{"formula": "MgTa2Zr", "sg": "P4mm", "xc": "r2SCAN-L", "remark": "doubtful", "mean Fermi speed [10⁵ m/s]": 2.574}
{"formula": "Ta2RuRh", "sg": "Fm-3m", "xc": "GGA-PBEsol", "average volume per atom [A^3/atom]": 16}
{"formula": "MoWS6", "sg": "P4cc", "xc": "rVV10", "computed band gap [eV]": 0.8}
{"formula": "HfNb2", "sg": "Cmmm", "case": "on the lattice of TaNb2", "xc": "LDA", "N(E) within ~0.2 eV of E_F [states/eV per atom]": 1.403}
{"formula": "TiTa2SiC4", "sg": "P3m1", "xc": "GGA-PBEsol", "average volume per atom [A^3/atom]": 13}
{"formula": "InGaAsP", "sg": "P-4m2", "xc": "r²SCAN", "lowest optical phonon frequency at Γ (imaginary shown as negative) [cm-1]": 52.50}
{"formula": "HfTiO4", "sg": "I41md", "case": "+3.6% uniaxial strain along [001]", "xc": "rev-vdW-DF2", "strain energy per atom [meV/atom]": 16.42, "σ_uniaxial (tensile > 0) [GPa]": 12.54}
{"formula": "TiNiCu", "sg": "I4mm", "xc": "GGA-PBEsol", "average volume per atom [A^3/atom]": 12}
{"formula": "NbWS4", "sg": "P2/m", "xc": "r2SCAN+D3(BJ)", "N(E) within ~0.4 eV of E_F [states/eV per atom]": 0.455, "maximum phonon frequency at Γ (simulation cell) [cm-1]": 407.6}
{"formula": "In3Ga3As2Bi4", "sg": "Pmm2", "case": "on the lattice of In3Ga3As2Sb4", "xc": "r²SCAN", "avg. NN distance r_NN [Å]": 2.653, "⟨d⟩ from the Bi site to its 4 NNs [Å]": 2.747}
{"formula": "In3AlP2Sb2", "sg": "Cm", "xc": "HSE", "ΔH_f [eV per atom]": -0.3}
{"formula": "AuPO4", "sg": "I-4", "xc": "RPA@r2SCAN", "ΔH_f [eV per atom]": -1.3}
{"formula": "Ga2AlP3", "sg": "P3m1", "xc": "AK13", "computed band gap [eV]": 2.4}
{"formula": "HfO2", "sg": "P-3m1", "xc": "DD-r2SCANH", "computed direct gap E_g,dir [eV]": 7.786, "measured": "HfO2 (monoclinic, P21/c): smallest direct gap 5.61 eV (powder, 300 K, diffuse reflectance)"}
{"formula": "Mg3Sc4Ta", "sg": "P4/mmm", "xc": "HSE", "remark": "doubtful: it includes the strain energy of another functional's geometry", "ΔH_f [eV per atom]": 0.0}
{"formula": "AlGa3CO4", "sg": "Cc", "xc": "r2SCAN+D4", "electron band mass [m_e]": 0.32}
{"formula": "Ta3Mo3Sb2", "sg": "R32", "xc": "r²SCAN", "intrinsic resistivity at 300 K [uOhm cm]": 29}
{"formula": "NiTaP2", "sg": "P63/mmc", "xc": "vdW-DF2", "average volume per atom [A^3/atom]": 15}
{"formula": "LiIrBi2O6", "sg": "R3", "xc": "LAK", "N(E) within ~0.2 eV of E_F [states/eV per atom]": 0.414}
{"formula": "NbTaMo4", "sg": "Cmm2", "xc": "r2SCAN+D3(BJ)-ATM+SOC", "average volume per atom [A^3/atom]": 16}
{"formula": "MnGa2S4", "sg": "I-4", "xc": "HSE", "a-axis lattice constant [Å]": 5.511, "lattice constant c [Å]": 10.28, "density [g/cm^3]": 3.432, "avg. NN distance r_NN [Å]": 2.309, "average nearest-neighbor distance around S (CN = 3) [Å]": 2.340, "measured": "a = 5.46 Å (single crystal, X-ray diffraction); MnGa2S4 (α, C2/c): density 3.6 g/cm³ (X-ray density)"}
{"formula": "Ca3SiS", "sg": "Imma", "xc": "r²SCAN", "ΔH_f [eV per atom]": -1.2}
{"formula": "Pt2Si", "sg": "P-62m", "xc": "HSE", "average volume per atom [A^3/atom]": 14, "measured": "Pt2Si (I4/mmm): volume 15.49 Å³/atom (diffraction)"}
{"formula": "ordered Mg0.5Zn0.5Sr", "sg": "P4/mmm", "xc": "HSE", "bulk modulus K [GPa]": 22}
{"formula": "face-centered cubic Au", "case": "+3% uniaxial strain along [001], other dimensions held", "xc": "GGA-PBEsol", "basal-plane ρ_e-ph at 300 K [uOhm cm]": 2.874, "ρ_c (phonon-limited, 300 K) [uOhm cm]": 2.928, "e-ph coupling constant": 0.197, "electron MFP at 300 K [nm]": 30.66, "measured": "unstrained Au (Fm-3m): resistivity 2.35 μΩ cm (bulk), electron–phonon coupling constant 0.13 (femtosecond pump-probe reflectivity); unstrained Au (fcc, Fm-3m): resistivity 2.19 μΩ cm (273 K)"}
{"formula": "Mo3Co", "sg": "Pm-3n", "xc": "HSE12s", "computed band gap [eV]": 0.0}
{"formula": "zinc-blende CdSe", "case": "-3% uniaxial strain along [110]", "xc": "GGA-PBEsol", "remark": "without LO-TO splitting", "highest phonon wavenumber at q = 0 (without LO–TO splitting) [cm-1]": 173, "measured": "unstrained CdSe (zincblende, F-43m): zone-centre TO phonon 169 cm⁻¹ (300 K)"}
{"formula": "YSc3Cu4Si4", "sg": "C2/m", "xc": "PET-OMat-S (machine-learned potential)", "ΔH_f [eV per atom]": -0.6}
{"formula": "CsNa2RhCl6", "sg": "R-3", "case": "at 6 GPa", "xc": "r²SCAN", "lowest optical phonon frequency at Γ (imaginary shown as negative) [cm-1]": 58.50, "mean electronic dielectric constant ε_∞": 3.259, "direction-averaged n(0)": 1.805, "double refraction (n_e − n_o)": -0.064}
{"formula": "CrMn2Si", "sg": "Fm-3m", "case": "on the lattice of WMn2Si", "xc": "r²SCAN", "remark": "doubtful", "avg. NN distance r_NN [Å]": 2.492, "⟨d⟩ from the Cr site to its 8 NNs [Å]": 2.492}
{"formula": "Mo4Ru3Al", "sg": "P4/mmm", "xc": "GGA-PBEsol", "N(E) within ~0.2 eV of E_F [states/eV per atom]": 0.875, "G_VRH [GPa]": 124.1, "isotropic Young's modulus in the Voigt–Reuss–Hill (VRH) scheme [GPa]": 320.6, "c11 [GPa]": 497.2, "c12 [GPa]": 99.43, "c13 [GPa]": 195.3}
{"formula": "Ca2SiSe2S2", "sg": "Cc", "xc": "r²SCAN", "mean nearest-neighbour distance of S [Å]": 2.127, "mean nearest-neighbour distance of Se [Å]": 2.278}